According to GGA-PBEsol, Br5 K1 Pb2 [I4/mcm, no. 140] has a lowest ω_opt(Γ) (< 0 if imaginary) of 31.99 cm-1.
At the LDA level, ordered Ti0.5Hf0.5WSi2 [Pmm2, no. 25] (+1.2% isotropic strain within the (001) plane) shows a DOS near EF (about ±0.2 eV) of 0.393 states/eV per atom, a strain energy of 4.711 meV atom⁻¹ and a ⟨σ∥⟩ (tension positive) of 4.194 GPa.
At the GGA-PBE level, Cd3 Se1 Te2 [Imm2, no. 44] (under 2 GPa pressure) shows a theoretical band gap of 0.71 eV.
According to r²SCAN, TiTaNb2Co8 [R3m] (-1.5% biaxial strain in the (0001) plane) has a lattice constant a of 4.629 Å, a c-axis lattice parameter of 23.28 Å, a mass density of 10.22 g/cm^3, a mean nearest-neighbour distance of 2.436 Å, a min. Nb–1NN distance of 2.683 Å and a distance from Nb to its farthest first-shell neighbor of 2.917 Å.
According to HSE06, RuFeCTe [Pmn21] has a largest single-site spin moment (m_max) of 2.575 Bohr magnetons.
At the GGA-PBE level, Ga2 Lu1 Mn2 Ni1 [P-62m, no. 189] shows a lattice constant a of 8.962 Å and a c-axis lattice parameter of 4.123 Å.
According to GGA-PBEsol, rutile IrO2 (+1% [001] uniaxial strain) (remark: without LO-TO splitting) has a highest-frequency Γ mode without LO–TO splitting of 748 cm-1. In the lab, unstrained IrO2 (rutile, P42/mnm) shows a highest zone-centre phonon of 752 cm⁻¹ (A1g, highest of Raman-active modes only, Raman scattering).
According to rev-vdW-DF2, ordered GeS0.25Se0.75 [Pm, no. 6] (-1.6% isotropic strain within the (001) plane) has a hole eff. mass (directional harmonic avg.) of 0.331 mₑ, a strain energy of 4.002 meV atom⁻¹ and a ⟨σ∥⟩ (tension positive) of -1.719 GPa.
According to GGA-PBE, Al1 Cs1 H4 [I-4m2, no. 119] has a hole eff. mass (directional harmonic avg.) of 1.429 mₑ.
At the optB86b-vdW+U level, Ni1 O9 P3 Rb1 [R3, no. 146] shows a largest single-site spin moment (m_max) of 1.823 Bohr magnetons.
At the EAM (force field) level, Bh-ordered CoPt shows a GH of 59.61 GPa, a polycrystalline Young's modulus (Hill) of 165.3 GPa, an elastic tensor component C11 of 336.4 GPa, an elastic tensor component C12 of 225.5 GPa, an elastic tensor component C13 of 187.8 GPa and an elastic tensor component C33 of 311.5 GPa. In experiments on CoPt (phase not stated), the Young's modulus is 196.13 GPa (tempered after quenching, partly ordered).
At the GGA-PBEsol level, γ''-FeN (+1.2% isotropic strain within the (001) plane) shows a lowest ω_opt(Γ) (< 0 if imaginary) of 652.1 cm-1.
At the GGA-PBE level, Al1 Ga1 O3 [R3, no. 146] (+1.5% isotropic strain within the (0001) plane) shows a cell volume per atom of 10.1 Å³ per atom.
According to GGA-PBEsol, ordered Mg0.125Zn0.875O [P3m1, no. 156] (-2% isotropic strain within the (0001) plane) has a lattice strain Δd/d0 of the (0001) planes of 2.015 %.
At the CHGNet 0.3.0 (machine-learned potential) level, CaCuO2 [P4/mmm] shows a compression modulus of 103 GPa. Experiment gives it a bulk modulus of 96 GPa.
At the GGA-PBE level, N4 Nb3 Zr1 [R-3m, no. 166] shows a cell volume per atom of 11.1 Å³ per atom.
At the PET-MAD-S 1.6 (machine-learned potential) level, Hf1 N2 Nb1 [Cm, no. 8] shows a lowest ω_opt(Γ) (< 0 if imaginary) of 98.98 cm-1.
At the r²SCAN level, chalcopyrite AgGaSe2 shows a lowest ω_opt(Γ) (< 0 if imaginary) of 24.79 cm-1.
According to PBE+D3(BJ), Bi2 S1 Te2 [R3m, no. 160] has a cell volume per atom of 30.4 Å³ per atom. Experiment gives Bi2 S1 Te2 (R-3m) a volume of 32.29 Å³/atom (diffraction).
At the RPBE level, alpha-LiAlO2 [R-3m] (-1.5% uniaxial strain along [0001], other dimensions held) shows a total (electronic + ionic) dielectric constant of 12.7.
According to MACE-MPA-0 (machine-learned potential), Hf1 O6 Pb2 Sn1 [P4/mmm, no. 123] has an elastic tensor component C44 of 70.69 GPa, a Voigt-Reuss-Hill Poisson ratio ν_VRH of 0.285, a polycrystalline P-wave velocity of 5.283 km s⁻¹, a transverse acoustic velocity vT in polycrystalline form of 2.895 km s⁻¹ and a θD^el of 397.1 K.
According to PET-OMAD-S (machine-learned potential), Li4NbO4 [I4/m] (+1.5% biaxial strain in the (001) plane) has a cell volume per atom of 10.8 Å³ per atom.
According to rigid-ion Morse (force field), ordered Zr0.5Ti0.5O2 [I-4m2, no. 119] has a lowest ω_opt(Γ) (< 0 if imaginary) of 210.4 cm-1.
At the GFN1-xTB (tight binding) level, a sheet of B2PN (-1.5% biaxial strain in its plane) shows a strain energy of 13.57 meV atom⁻¹ and a mean in-plane 2D stress (positive = tensile) of -4.186 N/m.
At the HSE06 level, H1 Li1 Nb2 O6 [R3, no. 146] (under 1.5 GPa pressure) shows a theoretical band gap of 4.43 eV.
According to LDA, Bi1 Br1 Zn2 [R3m, no. 160] has an elastic tensor component C33 of 42.30 GPa and an elastic tensor component C44 of 8.44 GPa.
According to optB88-vdW, Al2 Hf1 O6 Sr1 [P4/mmm, no. 123] (under 6 GPa pressure) has a theoretical band gap of 2.12 eV.
At the r²SCAN level, Ge1 Hf2 O8 Ti1 [P2/m, no. 10] (with the lattice vectors of Hf2SnGeO8) shows a theoretical direct gap Eg,dir of 2.524 eV.
According to GGA-PBE, Co3Cu4Ga [P3m1] (remark: doubtful: it includes the strain energy of another functional's geometry) has a formation energy of 0.13 eV/atom.
At the GGA-PBE level, Mn1 O3 Sr2 [Immm, no. 71] shows a cell volume per atom of 15.1 Å³ per atom.
According to GGA-PBE, Mo1 Si4 Ti1 [F222, no. 22] has a lattice constant a of 4.691 Å, a length of lattice vector b of 8.286 Å, a c-axis lattice parameter of 8.560 Å, a mass density of 5.114 g/cm^3, a mean nearest-neighbour distance of 2.517 Å and a min. Ti–1NN distance of 2.553 Å.
At the GGA-PBEsol level, ordered Zr0.5Ti0.5GeSi [C2, no. 5] (+2% isotropic strain within the (001) plane) shows a DOS near EF (about ±0.2 eV) of 0.351 states/eV per atom, a strain energy of 10.30 meV atom⁻¹ and a ⟨σ∥⟩ (tension positive) of 5.077 GPa.